{"formula": "TaPt2", "sg": "Cmcm", "xc": "AM05", "average DOS within approximately ±0.2 eV of the Fermi level [states/eV per atom]": 0.457}
{"formula": "tetragonal Hf₃VPt₄", "sg": "I4mm", "xc": "PBEsol", "remark": "doubtful: the cell and its end members may not have kept one structure", "mixing enthalpy with respect to P4/nmm HfPt and P4/nmm VPt [meV per atom]": 35.86}
{"formula": "trigonal PbZnSeTe", "sg": "P3m1", "case": "on the lattice of CdZnSeTe", "xc": "LAK", "theoretical min. direct gap [eV]": 1.007}
{"formula": "hexagonal TaZn₅", "sg": "P-62m", "xc": "PBEsol", "remark": "without LO-TO splitting", "highest-frequency Γ mode without LO–TO splitting [cm-1]": 266}
{"formula": "cubic MgNbCu₄", "sg": "F-43m", "xc": "vdW-DF-C09", "remark": "doubtful: it includes the strain energy of another functional's geometry", "formation energy from the elements [eV per atom]": 0.1}
{"formula": "BaNi2Si", "sg": "R-3m", "xc": "PBEsol", "B_0 [GPa]": 78}
{"formula": "orthorhombic IrCu₂", "sg": "Immm", "xc": "r2SCAN", "formation energy from the elements [eV per atom]": 0.2}
{"formula": "monoclinic SrZnP", "sg": "C2/m", "xc": "r2SCAN", "remark": "without LO-TO splitting", "highest-frequency Γ mode without LO–TO splitting [cm-1]": 259}
{"formula": "tetragonal ordered BeS₀.₅Se₀.₅", "sg": "P-4m2", "case": "at 4.5 GPa", "xc": "HSE06", "remark": "without LO-TO splitting", "highest-frequency Γ mode without LO–TO splitting [cm-1]": 672}
{"formula": "BaAu2In2", "sg": "I4/mmm", "xc": "PBEsol", "formation energy from the elements [eV per atom]": -0.6}
{"formula": "TaPtCu4", "sg": "F-43m", "xc": "MS1", "theoretical bandgap [eV]": 0.0}
{"formula": "rhombohedral Ba₂NF", "sg": "R-3m", "xc": "HSE06", "theoretical min. direct gap [eV]": 1.928}
{"formula": "CaSn2O5", "sg": "C2/c", "xc": "r2SCAN", "softest optical mode frequency at q = 0 (negative if unstable) [cm-1]": -71.17, "mean high-frequency relative permittivity": 3.736, "long-wavelength refractive index n_∞ averaged over polarisation directions": 1.933}
{"formula": "Mn2P", "sg": "I4/mcm", "xc": "PET-OMat-S (machine-learned potential)", "B_0 [GPa]": 124}
{"formula": "orthorhombic ordered ScP₀.₂₅As₀.₇₅", "sg": "Cmmm", "case": "-3% uniaxial strain along [010]", "xc": "PBEsol", "remark": "without LO-TO splitting", "highest-frequency Γ mode without LO–TO splitting [cm-1]": 348}
{"formula": "CuZnIn2", "sg": "P63/mmc", "case": "on the lattice of IrZnIn2", "xc": "HSE06", "remark": "doubtful", "average DOS within approximately ±0.2 eV of the Fermi level [states/eV per atom]": 0.224}
{"formula": "orthorhombic Ba₂In₂AgAuSe₂Te₄", "sg": "Amm2", "xc": "PET-OMAD-S (machine-learned potential)", "formation energy from the elements [eV per atom]": -0.7}
{"formula": "rhombohedral InZn₂", "sg": "R-3m", "xc": "LDA+SOC", "average DOS within approximately ±0.2 eV of the Fermi level [states/eV per atom]": 0.369, "mean Fermi velocity ⟨v_F⟩ [10⁵ m/s]": 11.37}
{"formula": "tetragonal IrRhPt₁₀", "sg": "I4/mmm", "xc": "WC", "theoretical bandgap [eV]": 0.0}
{"formula": "tetragonal Hf₂MnRh", "sg": "P4/mmm", "xc": "r2SCAN", "average DOS within approximately ±0.2 eV of the Fermi level [states/eV per atom]": 0.257, "mean Fermi velocity ⟨v_F⟩ [10⁵ m/s]": 4.405}
{"formula": "tetragonal CdPb₄Te₅", "sg": "I4/mmm", "xc": "HSE06", "average electron effective mass [m_e]": 0.17}
{"formula": "trigonal Ga₅AlAs₄Sb₂", "sg": "P3m1", "xc": "HSE06", "remark": "doubtful: it includes the strain energy of another functional's geometry", "formation energy from the elements [eV per atom]": -0.4}
{"formula": "antifluorite dimagnesium carbide", "case": "+3% biaxial strain in the (001) plane, other dimensions held", "xc": "r2SCAN+D4", "softest optical mode frequency at q = 0 (negative if unstable) [cm-1]": 344.2, "mean high-frequency relative permittivity": 8.195, "long-wavelength refractive index n_∞ averaged over polarisation directions": 2.863}
{"formula": "tetragonal ZrTi₂NbN₄", "sg": "P4/mmm", "xc": "r2SCAN", "a-axis length [Å]": 3.103, "cell parameter along the c axis [Å]": 8.770, "density [g/cc]": 6.606, "average nearest-neighbor distance [Å]": 2.153}
{"formula": "tetragonal TiNbMoAl", "sg": "P4mm", "xc": "LDA", "theoretical bandgap [eV]": 0.0}
{"formula": "Cs2NaLiZn2Se4", "sg": "C222", "xc": "r2SCAN+SOC", "average electron effective mass [m_e]": 0.23}
{"formula": "L12 TaCo₃", "case": "+0.75% biaxial strain in the (001) plane", "xc": "SCAN", "average volume per atom [A^3/atom]": 12, "experiment": "unstrained TaCo3 (Pm-3m): volume = 12.36 Å³/atom (diffraction)"}
{"formula": "HgCd4SeTe4", "sg": "R3m", "case": "+0.75% biaxial strain in the (0001) plane", "xc": "HSE06", "theoretical min. direct gap [eV]": 0.779}
{"formula": "rhombohedral LiLaSn₂O₆", "sg": "R3", "xc": "N12", "mean high-frequency relative permittivity": 4.421, "long-wavelength refractive index n_∞ averaged over polarisation directions": 2.103, "double refraction (n_e − n_o)": -0.037}
{"formula": "hexagonal calcium zinc oxysulfide", "sg": "P6₃mc", "case": "+1.5% uniaxial strain along [11-20], other dimensions held", "xc": "HSE06", "theoretical bandgap [eV]": 4.0, "experiment": "unstrained CaZnOS (hexagonal, P63mc): band gap = 3.7 eV"}
{"formula": "tetragonal RbNaMgCl₄", "sg": "I4mm", "xc": "OFR2", "harmonic average of the effective mass of holes over crystal directions [m_e]": 2.214}
{"formula": "tetragonal Mg₂AgGaTe₄", "sg": "I-42m", "xc": "LDA", "average volume per atom [A^3/atom]": 31}